Calculated properties

1. GaAlAs2 (P3m1), under biaxial strain of +2% in the (0001) plane: PBEsol energy relative to the unstrained cell 8.800 meV/atom, mean in-plane stress, positive in tension 3.011 GPa
2. SnGe4S2Se3 (R3m), under biaxial strain of +2% in the (10-10) plane: r2SCAN+rVV10 volume 23.3 Å³ per atom
3. TiN, +0.5% axial strain in the [110] direction: PBE volume 9.6 Å³ per atom [experimental value: unstrained TiN (Fm-3m): volume = 9.51 Å³/atom (diffraction)]
4. rock salt BaSe (Fm-3m), under biaxial strain of +1.5% in the (001) plane: GW (G₀W₀@PBE) calculated smallest direct gap 3.304 eV [experimental value: unstrained BaSe (NaCl type, Fm-3m): smallest direct gap = 3.66 eV (single crystal, 2 K, direct gap at X point)]
5. NbS2 (R3m), at 8 gigapascals: PBEsol density of states within about 0.2 eV of the Fermi level 0.790 states/eV per atom, mean Fermi velocity 2.843 10⁵ m/s
6. HfZr4CN4 (R-3m), +3% biaxial strain in the (11-20) plane, other dimensions held: LDA mean distance to the nearest neighbour 2.289 Å, shortest distance from Zr to its first shell of neighbours 2.290 Å, longest distance from Zr to its first shell of neighbours 2.383 Å
7. corundum-type In2O3 (R-3c), +2.25% uniaxial strain along [11-20]: PBEsol mean transverse strain -0.785 %
8. tetragonal rutile SnO2, under biaxial strain of +0.75% in the (110) plane: LDA calculated band gap 0.77 eV [experimental value: unstrained SnO2 (P42/mnm): band gap = 3.5 eV (approximate)]
9. beta′-AuZn: r²SCAN formation energy -0.22 eV per atom [experimental value: formation enthalpy = -46.1 kJ/mol (298 K)]
10. WMoSe4 (P-6m2), +2.25% biaxial strain in (0001), no Poisson relaxation: PBE+D3(BJ) lowest optical phonon at the zone centre (negative if imaginary) 25.46 cm⁻¹
11. ZrNbN2 (P-6m2), under biaxial strain of -1.5% in the (0001) plane: PBE (remark: without LO-TO splitting) highest zone-center phonon frequency 638 cm⁻¹
12. LaLuO3 (P3m1), under biaxial strain of +1.5% in the (0001) plane: MACE-MPA-0 (machine-learned potential) volume 14.7 Å³ per atom
13. ScPb2SbO6 (P4/mmm): r²SCAN formation energy -2.01 eV per atom
14. BaCaMn2Bi4 (P4mm), under biaxial strain of +2% in the (100) plane: WC (remark: not the ground state; doubtful) density of states within about 0.2 eV of the Fermi level 0.680 states/eV per atom
15. Ca2CoReO6 (I4/m): PBE formation energy -2.04 eV per atom
16. Mn5FeSn2 (Amm2), at 15 gigapascals: PBEsol volume 12.3 Å³ per atom
17. HfTi3O8 (C2/m): PBE lattice constant a 9.386 Å, lattice constant b 6.092 Å, lattice constant c 4.712 Å, density 5.548 g/cm³, mean distance to the nearest neighbour 1.977 Å, β of the conventional cell 90.41 °
18. GeSi3C4 (P3m1): PBEsol lowest optical phonon at the zone centre (negative if imaginary) 148.1 cm⁻¹, mean electronic relative permittivity 7.395
19. CuInAl (F-43m): PBE bulk modulus 74 GPa
20. In2SeS (Pm), -2% axial strain in the [100] direction: HSE06@PBE calculated smallest direct gap 1.301 eV
21. Mg2CdZnO4 (P4/mmm), -2% axial strain in the [110] direction: PBE lattice constant a 4.418 Å, lattice constant c 4.491 Å, density 5.503 g/cm³, mean distance to the nearest neighbour 2.209 Å, shortest distance from Zn to its first shell of neighbours 2.209 Å, longest distance from Zn to its first shell of neighbours 2.245 Å
22. HfZrCl6 (P312), at 6 GPa: PBE+D3(BJ) volume 20.5 Å³ per atom
23. SnPtSe4, 2D slab, at the lattice parameters of SnPtS4: PBEsol electron affinity 4.59 eV
24. MgHg3ZnTe5 (Cm): optB86b-vdW (remark: doubtful: it includes the strain energy of another functional's geometry) formation energy -0.28 eV per atom
25. rock-salt HfN (Fm-3m): PBEsol elastic constant C44 126.0 GPa, Poisson's ratio (Hill average) 0.254, longitudinal speed of sound in a polycrystal 6.085 km/s, transverse speed of sound in a polycrystal 3.493 km/s, elastic Debye temperature 513.7 K [experimental value: C44 = 150 GPa (rock salt), Poisson's ratio = 0.25 (cubic), Debye temperature = 421 K (B1, calorimetric, computed per mole of metal atoms, not per mole of all atoms, low-temperature specific heat)]
26. WS3 (P6/mmm): PET-MAD-S 1.6 (machine-learned potential) elastic constant C44 18.08 GPa, Poisson's ratio (Hill average) 0.296, longitudinal speed of sound in a polycrystal 5.654 km/s, transverse speed of sound in a polycrystal 3.041 km/s, elastic Debye temperature 336.6 K
27. Si2GeO6 (C2): r²SCAN volume 12.9 Å³ per atom
28. B1 CdTe: PBEsol density of states within about 0.2 eV of the Fermi level 0.438 states/eV per atom, mean Fermi velocity 5.803 10⁵ m/s, shear modulus (Hill average) 21.14 GPa, Young's modulus (Hill average) 56.38 GPa, elastic constant C11 102.5 GPa, elastic constant C12 33.45 GPa [experimental value: CdTe (F-43m): shear modulus = 14 GPa (polycrystal, 298 K); CdTe (cubic, F-43m): Young's modulus = 36.52 GPa]
29. MgCdWGeO6 (R3): r²SCAN volume 12.4 Å³ per atom
30. Zr4HfO10 (R-3m), +1% biaxial strain in the (0001) plane: PBEsol calculated band gap 3.34 eV
31. Ca2CdSnCl8 (P4mm), at 1.5 GPa: PBE+D3(BJ) change in volume -4.997 %
32. CaZnSeTe (R3m): vdW-DF-cx (remark: without LO-TO splitting) highest zone-center phonon frequency 237 cm⁻¹